Task: estimate the TASK result for Hf substituting for Ge in Ge3Si3N8 (P-6) (1 in 6).
Answer: strong optical absorption onset E_onset at 10 μm⁻¹ 5.839 eV, spectral reflectance at 589 nm 11.46 %, optical constant n at 589 nm 2.024, extinction coefficient at 589 nm 0.000, optical constant n at 193 nm 2.564 and extinction coefficient at 193 nm 0.374

Task: estimate the DFT-HSE06 result for Li4ZnN2 (C2/m).
Answer: strong optical absorption onset E_onset at 10 μm⁻¹ 3.365 eV, spectral reflectance at 589 nm 17.87 %, optical constant n at 589 nm 2.464, extinction coefficient at 589 nm 0.000, optical constant n at 193 nm 2.086 and extinction coefficient at 193 nm 1.749

Q: What does MN12-SX give for orthorhombic AgGaMg2S4 (Fmm2)?
A: The strong optical absorption onset E_onset at 10 μm⁻¹ is 4.240 eV, the spectral reflectance at 589 nm is 14.80 %, the optical constant n at 589 nm is 2.251, the extinction coefficient at 589 nm is 0.000, the optical constant n at 193 nm is 2.701 and the extinction coefficient at 193 nm is 1.008.

Task: estimate the TASK result for monoclinic Na2SSb2Se3 (Pm).
Answer: strong optical absorption onset E_onset at 10 μm⁻¹ 2.527 eV, spectral reflectance at 589 nm 30.93 %, optical constant n at 589 nm 3.504, extinction coefficient at 589 nm 0.084, optical constant n at 193 nm 0.990 and extinction coefficient at 193 nm 1.901

Q: What does DFT-HSE06 give for alpha-PbO2-type GeO2?
A: The strong optical absorption onset E_onset at 10 μm⁻¹ is 6.231 eV, the spectral reflectance at 589 nm is 10.08 %, the optical constant n at 589 nm is 1.931, the extinction coefficient at 589 nm is 0.000, the optical constant n at 193 nm is 2.180 and the extinction coefficient at 193 nm is 0.172.
Experimentally, GeO2 (crystalline, 4-coordinated Ge, P3121) has a refractive index of 1.708 (at 589 nm, mean over crystal directions if anisotropic).

Task: estimate the DFT-r2SCAN result for La3AuO6 (P2/m).
Answer: strong optical absorption onset E_onset at 10 μm⁻¹ 3.489 eV, spectral reflectance at 589 nm 16.56 %, optical constant n at 589 nm 2.372, extinction coefficient at 589 nm 0.001, optical constant n at 193 nm 2.292 and extinction coefficient at 193 nm 0.998

Task: estimate the r²SCANh result for monoclinic Ge3Mg2O6Sn (Cm).
Answer: strong optical absorption onset E_onset at 10 μm⁻¹ 3.244 eV, spectral reflectance at 589 nm 15.85 %, optical constant n at 589 nm 2.323, extinction coefficient at 589 nm 0.000, optical constant n at 193 nm 1.831 and extinction coefficient at 193 nm 1.222

Q: What does DFT-HSE06 give for monoclinic GeMg2O6Sn3 (Cm)?
A: The strong optical absorption onset E_onset at 10 μm⁻¹ is 3.182 eV, the spectral reflectance at 589 nm is 16.13 %, the optical constant n at 589 nm is 2.342, the extinction coefficient at 589 nm is 0.000, the optical constant n at 193 nm is 1.682 and the extinction coefficient at 193 nm is 1.263.

Task: estimate the DFT-HSE06 result for triclinic As3NO2Si4 (P1).
Answer: strong optical absorption onset E_onset at 10 μm⁻¹ 3.236 eV, spectral reflectance at 589 nm 21.51 %, optical constant n at 589 nm 2.730, extinction coefficient at 589 nm 0.000, optical constant n at 193 nm 2.138 and extinction coefficient at 193 nm 1.784

Task: estimate the DFT-r2SCAN result for triclinic Li2Na2O4Sn (P-1).
Answer: strong optical absorption onset E_onset at 10 μm⁻¹ 4.431 eV, spectral reflectance at 589 nm 7.820 %, optical constant n at 589 nm 1.776, extinction coefficient at 589 nm 0.000, optical constant n at 193 nm 1.867 and extinction coefficient at 193 nm 0.458

Task: estimate the DD-r²SCANH result for orthorhombic Cr2In3O12Sc (Amm2).
Answer: strong optical absorption onset E_onset at 10 μm⁻¹ 4.106 eV, spectral reflectance at 589 nm 14.98 %, optical constant n at 589 nm 2.263, extinction coefficient at 589 nm 0.000, optical constant n at 193 nm 2.184 and extinction coefficient at 193 nm 1.238

Task: estimate the DFT-HSE06 result for YCuMo2O8 (P-1) (remark: doubtful: the cell's symmetry or starting geometry may have kept it from a lower structure).
Answer: strong optical absorption onset E_onset at 10 μm⁻¹ 2.561 eV, spectral reflectance at 589 nm 22.81 %, optical constant n at 589 nm 2.827 and extinction coefficient at 589 nm 0.047

Task: estimate the DFT-r2SCAN result for Zn2GeO4 (I-42d).
Answer: strong optical absorption onset E_onset at 10 μm⁻¹ 3.977 eV, spectral reflectance at 589 nm 10.47 %, optical constant n at 589 nm 1.957, extinction coefficient at 589 nm 0.000, optical constant n at 193 nm 1.992 and extinction coefficient at 193 nm 0.362
In the lab, Zn2GeO4 (R-3) shows a refractive index of 1.802 (at 589 nm, greatest principal value).

Q: What does DFT-HSE06 give for orthorhombic CdCu2GeS2Se2 (Fmm2)?
A: The strong optical absorption onset E_onset at 10 μm⁻¹ is 2.212 eV, the spectral reflectance at 589 nm is 27.90 %, the optical constant n at 589 nm is 3.192, the extinction coefficient at 589 nm is 0.368, the optical constant n at 193 nm is 2.443 and the extinction coefficient at 193 nm is 1.776.

Task: estimate the EV93 result for beta-MgMoO4.
Answer: strong optical absorption onset E_onset at 10 μm⁻¹ 4.120 eV, spectral reflectance at 589 nm 13.18 %, optical constant n at 589 nm 2.140, extinction coefficient at 589 nm 0.000, optical constant n at 193 nm 2.010 and extinction coefficient at 193 nm 0.768
As measured, MgMoO4 (C2/m) has a refractive index of 1.82 (powder, at 589 nm, least principal value, grain immersion in white light).

Q: What does SCAN+rVV10 give for cubic Ir4LiNa3Sn4Ti4 (P-43m)?
A: The strong optical absorption onset E_onset at 10 μm⁻¹ is 1.698 eV, the spectral reflectance at 589 nm is 57.47 %, the optical constant n at 589 nm is 6.017, the extinction coefficient at 589 nm is 2.712, the optical constant n at 193 nm is 1.884 and the extinction coefficient at 193 nm is 2.299.

Task: estimate the DFT-HSE06 result for tetragonal AgCdLiS4Si (I-4).
Answer: strong optical absorption onset E_onset at 10 μm⁻¹ 4.274 eV, spectral reflectance at 589 nm 14.94 %, optical constant n at 589 nm 2.260, extinction coefficient at 589 nm 0.000, optical constant n at 193 nm 2.360 and extinction coefficient at 193 nm 1.189

Task: estimate the LAK result for monoclinic Al2GaN3 (Cc).
Answer: strong optical absorption onset E_onset at 10 μm⁻¹ 5.463 eV, spectral reflectance at 589 nm 12.54 %, optical constant n at 589 nm 2.097, extinction coefficient at 589 nm 0.000, optical constant n at 193 nm 2.763 and extinction coefficient at 193 nm 0.347
Experiment gives Al2GaN3 (alloy, P63mc) a refractive index of 2.174 (film, in the basal plane, prism coupling at 632.8 nm).

Task: estimate the DFT-r2SCAN result for the point defect Ar_i[0] in trigonal LiRhSe2 (P-3m1) (calculated in a cell of 36 atoms).
Answer: strong optical absorption onset E_onset at 10 μm⁻¹ 1.125 eV, spectral reflectance at 589 nm 43.58 %, extinction coefficient at 589 nm 1.993 and optical constant n at 193 nm 2.082

Task: estimate the DFT-PBEsol result for monoclinic Ag2Sc2Se5Sr2Te (Cm).
Answer: strong optical absorption onset E_onset at 10 μm⁻¹ 1.830 eV, spectral reflectance at 589 nm 37.02 %, optical constant n at 589 nm 3.859, extinction coefficient at 589 nm 0.948, optical constant n at 193 nm 1.880 and extinction coefficient at 193 nm 1.956

Task: estimate the r²SCANh result for orthorhombic AgScSrTe3 (Cmcm).
Answer: strong optical absorption onset E_onset at 10 μm⁻¹ 2.209 eV, spectral reflectance at 589 nm 32.50 %, optical constant n at 589 nm 3.615, extinction coefficient at 589 nm 0.350, optical constant n at 193 nm 1.850 and extinction coefficient at 193 nm 1.927

Q: What does HSE06+D3(BJ) give for monoclinic CCuNO (P21/m)?
A: The strong optical absorption onset E_onset at 10 μm⁻¹ is 3.908 eV, the spectral reflectance at 589 nm is 15.23 %, the optical constant n at 589 nm is 2.280, the extinction coefficient at 589 nm is 0.000, the optical constant n at 193 nm is 1.718 and the extinction coefficient at 193 nm is 1.424.

Task: estimate the rev-vdW-DF2 result for monoclinic GePd2Se6Si (Cm).
Answer: strong optical absorption onset E_onset at 10 μm⁻¹ 1.496 eV, spectral reflectance at 589 nm 43.89 %, optical constant n at 589 nm 4.202, extinction coefficient at 589 nm 1.701, optical constant n at 193 nm 1.793 and extinction coefficient at 193 nm 1.833

Q: What does DFT-HSE06 give for monoclinic BeHg3Te5Zn (Pm)?
A: The strong optical absorption onset E_onset at 10 μm⁻¹ is 2.176 eV, the spectral reflectance at 589 nm is 31.28 %, the optical constant n at 589 nm is 3.477, the extinction coefficient at 589 nm is 0.442, the optical constant n at 193 nm is 1.949 and the extinction coefficient at 193 nm is 2.180.